DFT results

rev-vdW-DF2 run on tetragonal SnMnSr (P4/nmm) finished: magnetic moment = 0.00 μB/atom
DFT-PBEsol run on trigonal Ba3S2Se (P-3m1) finished: direction-averaged hole mass mh (harmonic mean) = 0.532 m₀, VRH shear modulus G = 24.89 GPa, modulus of elasticity (Hill average) = 62.92 GPa, elastic constant C11 = 75.66 GPa, elastic constant C12 = 24.74 GPa
WC run on cubic IrMoNb2 (Fm-3m) finished: near-Fermi-level density of states (DOS, window half-width ≈ 0.2 eV) = 0.875 states/eV per atom, mean Fermi velocity ⟨vF⟩ = 3.948 10⁵ m/s
rVV10 run on ScI3 (R-3), +3% biaxial strain in the (0001) plane, other dimensions held (remark: without LO-TO splitting) finished: ω_max(Γ) = 232 1/cm
DFT-r2SCAN run on cubic AgPdTi2 (Fm-3m), in the Sc2PdAg lattice finished: average nearest-neighbor distance ⟨dNN⟩ = 2.904 angstrom, mean Ti-site bond distance (CN = 8) = 2.904 angstrom
DFT-HSE06 run on Rb2GeF2Cl4 (C2/m) finished: calculated minimum direct band gap = 4.747 eV
DFT-PBEsol run on tetragonal Ga2Ir2La (I4/mmm) finished: near-Fermi-level density of states (DOS, window half-width ≈ 0.2 eV) = 0.460 states/eV per atom, VRH shear modulus G = 57.33 GPa, modulus of elasticity (Hill average) = 150.6 GPa, elastic constant C11 = 202.7 GPa, elastic constant C12 = 106.5 GPa, elastic constant C13 = 100.1 GPa
SevenNet-0 (machine-learned potential) run on rhombohedral SmLiS2 (R-3m) finished: lowest zone-center optical phonon frequency (negative if imaginary) = 76.75 1/cm
r²SCAN+D3(BJ) run on tetragonal ordered HgS0.5Se0.5 (P-4m2) finished: volume = 27.4 Å³ per atom
HSE03 run on monoclinic NbTiHf2N4 (P2/m) finished: volume = 10.8 Å³ per atom
SCAN+rVV10 run on cubic PtIrScZn (F-43m) finished: near-Fermi-level density of states (DOS, window half-width ≈ 0.2 eV) = 0.215 states/eV per atom, mean Fermi velocity ⟨vF⟩ = 4.898 10⁵ m/s
DFT-r2SCAN run on orthorhombic CdPd (Pnma) finished: volume = 17.0 Å³ per atom [lab value: CdPd (P4/mmm): volume 16.64 Å³/atom (diffraction)]